Formula & Symmetry & Functional & Result & lab value \\
\hline
Al3HfMg4B4 & P3m1 & r2SCAN meta-GGA & formation energy -0.25 eV/atom & - \\
NbTe4I & C2/m & HSE06 hybrid DFT & calculated direct band gap 0.93 eV & - \\
α-YSF & P4/nmm & r2SCAN meta-GGA & V/N 16.2 Å^3/atom & YSF (P63/mmc): volume 19.88 Å³/atom (diffraction) \\
In3TlBr4 & Amm2 & r2SCAN meta-GGA & optical dielectric constant calculated with r2SCAN 6.63 & - \\